DFT results

cubic perovskite SrVO$_{3}$, under +6.75% shear between [110] and [001]
functional: HSE
remark: doubtful
calculated VBM–CBM gap: 0.35 eV

SnCl2 (space group P-3m1)
functional: vdW-DF-cx
average volume per atom: 28.6 Å³ per atom
measured: SnCl2 (Pnma): volume = 26.49 Å³/atom (diffraction)

Rb$_{2}$KHg$_{3}$Sb$_{2}$ (space group R$\bar{3}$m)
functional: r²SCAN
electronic DOS in a window of about ±0.2 eV centered on the Fermi energy: 0.824 states/eV per atom

Sc$_{2}$Ge$_{3}$S$_{3}$Te$_{3}$ (space group R3m)
functional: rVV10
electronic DOS in a window of about ±0.4 eV centered on the Fermi energy: 0.332 states/eV per atom

LiO$_{2}$Br (space group P4$_{2}$/ncm), +2.4% (001) biaxial strain, out-of-plane dimension fixed
functional: MACE-MPA-0+D3(BJ) (machine-learned potential)
strain energy per atom: 4.083 meV atom⁻¹
mean in-plane stress (negative in compression): 1.873 GPa

MgSc$_{2}$SiO$_{6}$ (space group R$\bar{3}$)
functional: HSE
bulk elastic modulus: 158 GPa

gamma-Ni$_{2}$SiO$_{4}$, uniaxial strain ε = -0.5% along [111]
functional: MVS
remark: doubtful: the differences between the cells may be largely numerical noise or rounding
calculated VBM–CBM gap: 2.22 eV

ScInS$_{2}$ (space group P6$_{3}$/mmc), (10$\bar{1}$0) biaxial strain, ε = +0.5%
functional: GGA-PBEsol
calculated VBM–CBM gap: 0.29 eV

Zn$_{2}$Ge$_{2}$PAs$_{3}$ (space group Amm2)
functional: HSE
calculated VBM–CBM gap: 0.00 eV

HfZrO4 (space group Cmmm)
functional: GGA-PBEsol
m$_{h}$* (harmonic average over directions): 1.943 m_e

TiNi$_{4}$Zn$_{2}$Ge (space group P4/mmm), ordered P4/mmm structure with 33% unlike-atom pairs
functional: GGA-PBEsol
average volume per atom: 11.9 Å³ per atom

Y$_{4}$Hf$_{3}$Zr$_{3}$O$_{18}$ (space group Cm), pressure: 2.5 GPa
functional: MS2
m$_{h}$* (harmonic average over directions): 1.311 m_e

Ba$_{2}$HfOS$_{3}$ (space group Immm), (001) biaxial strain, ε = +0.5%
functional: r²SCAN
calculated smallest valence-to-conduction band gap at the same k-point: 2.057 eV

ZnHg$_{2}$STe$_{2}$ (space group P3m1)
functional: PET-MAD-S 1.6 (machine-learned potential)
average volume per atom: 30.0 Å³ per atom

Rh$_{7}$Ni$_{2}$ (space group P$\bar{3}$1m)
functional: r²SCAN
net magnetization: 0.48 μB per atom

ZrRuCoIn (space group F-43m)
functional: GGA-PBEsol
electronic DOS in a window of about ±0.2 eV centered on the Fermi energy: 0.186 states/eV per atom
⟨v$_{F}$⟩: 3.319 10⁵ m/s
shear modulus (VRH average): 86.43 GPa
E$_{VRH}$: 224.3 GPa
elastic stiffness c11: 289.7 GPa
elastic stiffness c12: 132.4 GPa

Au$_{2}$GeSe$_{3}$ (space group Cmc2$_{1}$), (100) biaxial strain, ε = -1.5%
functional: r2SCAN+D3(BJ)
lattice parameter a: 12.10 Å
unit-cell parameter b: 8.111 Å
lattice parameter c: 6.258 Å
ρ: 7.610 g/cm^3
average nearest-neighbour interatomic distance: 2.387 Å
d$_{min}$(Au–first shell): 2.433 Å

C$_{2}$H$_{3}$P (space group Cmc2$_{1}$), with the lattice vectors of C$_{2}$H$_{3}$As
functional: r2SCAN+rVV10
m$_{h}$* (harmonic average over directions): 2.296 m_e

Ga$_{3}$AlTeSe$_{3}$ (space group P3m1)
functional: CHGNet 0.3.0+D3(BJ) (machine-learned potential)
average volume per atom: 25.0 Å³ per atom

YFeCd5 (space group P4/mmm)
functional: MACE-MPA-0 (machine-learned potential)
remark: not the ground state
E$_{form}$: -0.02 eV atom⁻¹

Mn2CoAl3 (space group P4/mmm), +1.5% biaxial strain in the (001) plane
functional: rSCAN
electronic DOS in a window of about ±0.2 eV centered on the Fermi energy: 0.366 states/eV per atom
spin polarization near the Fermi level: -32.57 %
largest local spin magnetic moment μ$_{spin}$: 2.637 μ_B

K$_{2}$SBr$_{3}$F$_{3}$ (space group Fmm2)
functional: HSE
onset of the high-absorption region (α ≥ 10/μm): 2.721 eV
optical reflectance for 589 nm light: 11.72 %
refractive index at 589 nm: 2.041
extinction coefficient k at 589 nm: 0.000
refractive index at 193 nm: 1.706
extinction coefficient k at 193 nm: 0.183

ZrIrAs (space group P$\bar{4}$3m)
functional: N12-SX
calculated VBM–CBM gap: 0.00 eV

Fe$_{2}$Al (space group P$\bar{3}$m1)
functional: r²SCAN
elastic stiffness c12: 99.48 GPa
elastic stiffness c13: 54.21 GPa
elastic stiffness c33: 369.9 GPa
elastic stiffness c44: 77.03 GPa
largest local spin magnetic moment μ$_{spin}$: 2.562 μ_B
VRH Poisson's ratio: 0.271

HfW$_{2}$S$_{8}$ (space group P$\bar{3}$m1)
functional: r2SCAN+D3(BJ)
lattice parameter a: 7.179 Å
lattice parameter c: 6.227 Å
ρ: 4.795 g/cm^3
average nearest-neighbour interatomic distance: 2.202 Å

KRhS$_{2}$ (space group R3m)
functional: BEEF-vdW
elastic stiffness c13: 33.80 GPa
elastic stiffness c33: 92.51 GPa
elastic stiffness c44: 26.54 GPa
VRH Poisson's ratio: 0.275
longitudinal acoustic velocity (polycrystalline average): 5.074 km/s
transverse acoustic velocity v$_{T}$ in polycrystalline form: 2.827 km/s

AgCu2PSe4 (space group P-42m)
functional: MACE-MPA-0 (machine-learned potential)
E$_{form}$: -0.04 eV atom⁻¹

HfSn2S6, sheet, +2.4% biaxial strain in its plane
functional: r²SCAN
average electron effective mass: 1.08 m_e

SrCaTeO$_{5}$ (space group Cm)
functional: GGA-PBEsol
lowest zone-center optical phonon frequency (negative if imaginary): 110.1 cm⁻¹

Y$_{3}$SbO$_{6}$ (space group R$\bar{3}$)
functional: HSE
calculated smallest valence-to-conduction band gap at the same k-point: 3.168 eV

Pb3CdSe4 (space group P4/mmm)
functional: MS2
electronic DOS in a window of about ±0.2 eV centered on the Fermi energy: 0.014 states/eV per atom

Ag$_{2}$Li$_{2}$TiS$_{4}$ (space group I$\bar{4}$2m)
functional: PET-OMat-S (machine-learned potential)
average volume per atom: 21.4 Å³ per atom